Measurements on SiS2 (I-42d) find a volume of 21.34 Å³/atom (diffraction). Calculations on tetragonal SiS2 (#122) with r2SCAN yield an average volume per atom of 22.4 Å³ per atom.